{"formula": "NiCu", "sg": "#65", "xc": "DFT-PBEsol", "average volume per atom [Å³ per atom]": 11}
{"formula": "MgZnS2", "sg": "P-4m2", "xc": "MACE-MPA-0+D3(BJ) (machine-learned potential)", "average volume per atom [Å³ per atom]": 21}
{"formula": "CdZnSnO4", "sg": "#51", "case": "-0.8% biaxial strain in the (001) plane", "xc": "vdW-DF-cx", "average volume per atom [Å³ per atom]": 13}
{"formula": "In4O4TeSe", "sg": "#65", "xc": "DFT-PBEsol", "average volume per atom [Å³ per atom]": 17}
{"formula": "beta-tungsten diphosphide", "xc": "DFT-PBEsol", "average volume per atom [Å³ per atom]": 15, "experiment": "volume = 14.64 Å³/atom (diffraction)"}
{"formula": "Sc2InN3", "sg": "#139", "case": "-0.5% biaxial strain in the (001) plane", "xc": "PET-MAD-S 1.6 (machine-learned potential)", "average volume per atom [Å³ per atom]": 12}
{"formula": "Ca2AuAs", "sg": "#225", "case": "+3% biaxial strain in the (110) plane", "xc": "DFT-PBE", "average volume per atom [Å³ per atom]": 25}
{"formula": "Zn2SSe", "sg": "#156", "case": "+1.5% biaxial strain in the (0001) plane", "xc": "PET-MAD-S 1.6 (machine-learned potential)", "average volume per atom [Å³ per atom]": 22}
{"formula": "Ba3CdSn4O12", "sg": "Pmm2", "xc": "DFT-PBEsol", "average volume per atom [Å³ per atom]": 14}
{"formula": "WMoS2Se2", "sg": "#187", "case": "+0.5% uniaxial strain along [1-100]", "xc": "PET-OMat-S+D3(BJ) (machine-learned potential)", "average volume per atom [Å³ per atom]": 19}
{"formula": "nickel monosilicide", "sg": "#194", "xc": "DFT-PBE", "average volume per atom [Å³ per atom]": 13, "experiment": "NiSi (Pnma): volume = 12.15 Å³/atom (diffraction)"}
{"formula": "CuAgI2", "sg": "#115", "xc": "GFN1-xTB (tight binding)", "average volume per atom [Å³ per atom]": 33}
{"formula": "Co11Pd3", "sg": "P3m1", "case": "+1.2% biaxial strain in the (0001) plane", "xc": "MACE-MPA-0 (machine-learned potential)", "average volume per atom [Å³ per atom]": 12}
{"formula": "In2Ga3As5", "sg": "#160", "case": "+0.75% biaxial strain in the (0001) plane", "xc": "DFT-PBEsol", "average volume per atom [Å³ per atom]": 25}
{"formula": "Sr3CuFe2O6", "sg": "#123", "xc": "DFT-PBE", "average volume per atom [Å³ per atom]": 14}
{"formula": "SnSi2CGe2", "sg": "#156", "case": "-3% uniaxial strain along [0001]", "xc": "PET-OMat-S (machine-learned potential)", "average volume per atom [Å³ per atom]": 20}